DFT results

Within r2SCAN+D4, the (100) surface of Mo3O2S7 (space group Amm2) is found to have an ionization energy of 6.18 eV.
Within learned potential, on a structure that it relaxed and DFT didn't, the (001) surface of Ir4Cu2B3 (space group Immm, No. 71) is found to have an adsorption energy of C by a learned potential, which relaxed the structure of 3.04 eV, an adsorption energy of CH3 by a learned potential, which relaxed the structure of 1.05 eV and an adsorption energy of C less that of CH3 by a learned potential, which relaxed the structure of 1.99 eV.
Within r2SCAN+rVV10, Ag2Hg2Cd (space group P-3m1) is found to have an energy of formation of 0.01 eV/atom.
Within DD-r2SCANH with spin-orbit coupling, Rb2CdHfO4 (space group P2/m, No. 10) is found to have a calculated band gap of 4.94 eV.
Measurements on RuAs2 (Pnnm) find a band gap of 0.69 eV (powder, temperature-dependent resistivity). marcasite-type RuAs2 (space group Pnnm, No. 58) was studied in hybrid DFT (HSE06), where its calculated band gap equals 0.96 eV.
The (100) surface of ZnW2O2S5 (space group C2, No. 5) (against: water) was studied in HSE06, with the vacuum from r2SCAN+rVV10, where its ionisation energy by HSE06 equals 7.52 eV and its electron affinity by HSE06 equals 5.31 eV.
GeOF2 (space group P21/c) was studied in r2SCAN+rVV10, where its energy of formation equals -2.31 eV/atom.
Within RPBE, the (001) surface of Pt2InSn (space group Pmmn, No. 59) is found to have an energy of CH4's fragments side by side in RPBE of 1.82 eV.
Within HSE (25% exact exchange in Si, 33% in Ge) defect energies with mass action, silicon containing 10^19.9 B atoms/cm³ and 10^16 P atoms/cm³, heat-treated at 600 °C following growth in a 10^−4 bar hydrogen ambient at 1200 °C is found to have a log10 of the holes per cm³ of 19.90 and a supersaturation of 0.118 eV.
Rb2YbI2Cl2 (space group I4/mmm, No. 139) was studied in r2SCAN+rVV10, where its volume equals 37.0 Å³/atom.
Within DFT (r2SCAN), the (401) surface of AcPt2Si2 (space group C2/m, No. 12) is found to have a surface energy of 1.21 J/m2.
SiO2: α-quartz with 3 C and 1 H added, and 3 Si removed, in charge state +1, structure c3f0bb was studied in our DFT code (PBEsol), where its energy from the start equals -10.40 eV.
Within RPBE, the (0001) surface of GdPtPb (space group P-62m, No. 189) is found to have an adsorption energy of C by RPBE of 2.19 eV, an adsorption energy of CH3 by RPBE of 0.19 eV and an adsorption energy of C less that of CH3 by RPBE of 2.00 eV.
The (10-10) surface of TmZnIn (space group P63mc, No. 186) was studied in learned potential, on a structure that it relaxed and DFT didn't, where its adsorption energy of N by a learned potential, which relaxed the structure equals -1.46 eV.
The (100) surface of Tl3PS4 (space group I-43m) was studied in r2SCAN+rVV10, where its semilocal ionisation energy equals 5.98 eV and its semilocal electron affinity equals 3.95 eV.
BiCuTe2 (space group P63mc, No. 186) was studied in r2SCAN+rVV10, where its bulk modulus equals 56 GPa, its shear modulus equals 21 GPa and its Young's modulus equals 56 GPa.
Within hybrid DFT (HSE06), Cu2BeSiS4 (space group Pnma, No. 62) is found to have a calculated band gap of 2.74 eV.
Ba2Th3Ge4 (space group P-3m1, No. 164) was studied in DFT (r2SCAN), where its energy of formation equals -0.69 eV/atom.
The (110) surface of gamma-Ge3N4 (space group Fd-3m, No. 227) was studied in r2SCAN+rVV10 (remark: may be polar), where its surface energy equals 2.61 J/m2.
Within DFT (r2SCAN), BiB3O6 (space group P-1, No. 2) is found to have an energy of formation of -2.26 eV/atom.
Within DFT-PBE, Ba2MgAl4Si (space group P4mm, No. 99) is found to have a volume of 25.7 Å³/atom.
Within HSE (33% exact exchange) defect energies in mass action, SnO (dopant: Na, doping density: 10^19.1/cm³, growth: 620 °C at anion share 1) is found to have a log10 of the holes per cm³ of 18.95, a log10 of the compensating charge per cm³ of 14.49 and a supersaturation of -0.133 eV.
Within r2SCAN+rVV10, PbCd2Br6 (space group R-3m) is found to have an energy of formation of -1.02 eV/atom.
RaCuSi (space group P213, No. 198) was studied in DFT (r2SCAN), where its volume equals 25.4 Å³/atom.
SrCu2O2 (space group I41/amd, No. 141) was studied in the study of doping limits (r2SCAN, against HSE06's band edges), where its p-type doping limit above the valence-band top equals 0.01 eV and its n-type doping limit below the conduction-band bottom equals 1.71 eV.
Within DFT (r2SCAN), Rh2CdTe (space group P4/nmm, No. 129) is found to have a volume of 21.1 Å³/atom.
Zn-doped InP (3×10¹³ cm⁻³) under +0.55% strain was studied in VASP (r2SCAN) (remark: the next with an even envelope), where its splitting to the next level equals 25.6 meV.
The (102) surface of VMo (space group P4/nmm, No. 129) was studied in DFT-PBE, where its surface energy equals 2.71 J/m2.
KNa2BN2 (space group I4/mmm, No. 139) was studied in hybrid DFT (HSE06), where its calculated least direct gap equals 3.49 eV.
The (10-12) surface of LaCuSn (space group P63/mmc) was studied in DFT (r2SCAN), where its adsorption energy of whole CH4 in r2SCAN equals -0.23 eV and its energy of CH4's fragments side by side in r2SCAN equals -0.31 eV.
Ir5Ga4Bi (space group P4/mmm, No. 123) (treated as non-magnetic) was studied in DFT (r2SCAN), where its volume equals 15.2 Å³/atom.
Within r2SCAN+rVV10, Ag2SiSe3 (space group P1, No. 1) is found to have an energy of formation of -0.31 eV/atom.